DFT results

MACE-MPA-0 (machine-learned potential) gives monoclinic Y3AsOS2 (C2/m) a shear modulus (Hill average) of 36.62 GPa, a Young's modulus (Hill average) of 92.68 GPa, a Poisson's ratio (Hill average) of 0.265, a longitudinal speed of sound in a polycrystal of 5.036 km/s, a transverse speed of sound in a polycrystal of 2.846 km/s and an elastic Debye temperature of 335.7 K. HSE06 predicts that tetragonal BeCdSiO4 (I-4) (on the lattice of BeCdGeO4) has a calculated band gap of 4.4 eV. PBEsol gives kesterite-type CZGS (-3% uniaxial strain along [110]) a calculated smallest direct gap of 0.621 eV. When unstrained Cu2ZnGeS4 (I-4) is measured, the band gap is 2.07 eV (300 K, optical transmission). PET-MAD-S 1.6 (machine-learned potential) predicts that MnP-type molybdenum monoarsenide (+1.5% uniaxial strain along [010]) has a volume of 16 Å³/atom. MS-B86bl gives cubic Co3PtAl4 (Im-3m) a volume of 12 Å³/atom. PBEsol predicts that orthorhombic Hg8S3O2SeTe2 (Pmm2) (on the lattice of Cd8S3O2SeTe2) has a reflectance at 589 nm of 29.01 %, a refractive index at 589 nm of 2.848, a refractive index at 193 nm of 1.643 and an extinction coefficient at 193 nm of 1.788. PBEsol gives monoclinic Ru4PtNi (Cm) (Cm order with 50% unlike pairs) a transverse speed of sound in a polycrystal of 3.157 km/s and an elastic Debye temperature of 444.9 K. MACE-MPA-0 (machine-learned potential) gives cubic AgAl7 (Fm-3m) a lowest optical phonon at the zone centre (negative if imaginary) of 68.78 cm⁻¹.